Simulation summary

Crystal, Space group, System, measured, Functional, Result
Y2Tc2O7, Fd-3m, -, -, r2SCAN, modulus of rigidity 102 GPa; modulus of elasticity 261 GPa
Ba2WS5, Pnma, -, -, r2SCAN+rVV10, formation energy per atom -1.55 eV atom⁻¹
trigonal Ga2WN4, P3m1, -, -, r2SCAN, calculated VBM–CBM gap 0.00 eV
Ag2Se, C2/m, -, "Ag2Se (P212121): volume 19.86 Å³/atom (290 K, diffraction)", r2SCAN, atomic volume 25.8 Å^3/atom
monoclinic MnZrGeN3, Pm, -, -, r2SCAN, crystallographic density D_x 6.04 g/cm³; energy relative to competing phases 85 meV/atom; cohesive energy (E_coh) 5.39 eV atom⁻¹; DOS(E_F) 0.10 per eV per atom
orthorhombic Bi2Se2S, Pnma, -, -, r2SCAN+rVV10, atomic volume 27.5 Å^3/atom
monoclinic MnZr3N5, P21/m, -, -, r2SCAN, crystallographic density D_x 6.28 g/cm³; energy relative to competing phases 54 meV/atom; cohesive energy (E_coh) 6.40 eV atom⁻¹
orthorhombic Cs2NaInBi2, Ibam, -, -, HSEsol, net magnetization 0.00 μB/atom
monoclinic CeVF6, C2/m, -, -, r2SCAN+U, formation energy per atom -3.76 eV atom⁻¹
orthorhombic V2Pd4Au3, Immm, "double counting: fixed, bands: pbesol, kelvin: 600", -, PBEsol+DMFT at 600 K with a fixed double counting, "percentage of magnetic-ion-derived states at the poorer edge of the DMFT gap E_g, reported as 0 if E_g is zero or set by a wide band 0.00 %"
triclinic C5H4, P1, -, -, r2SCAN+rVV10, atomic volume 8.2 Å^3/atom
rhombohedral Ba2Fe3O7, R3m, -, -, HSE06, calculated minimum direct band gap 4.21 eV; crystallographic density D_x 4.08 g/cm³; energy relative to competing phases 12 meV/atom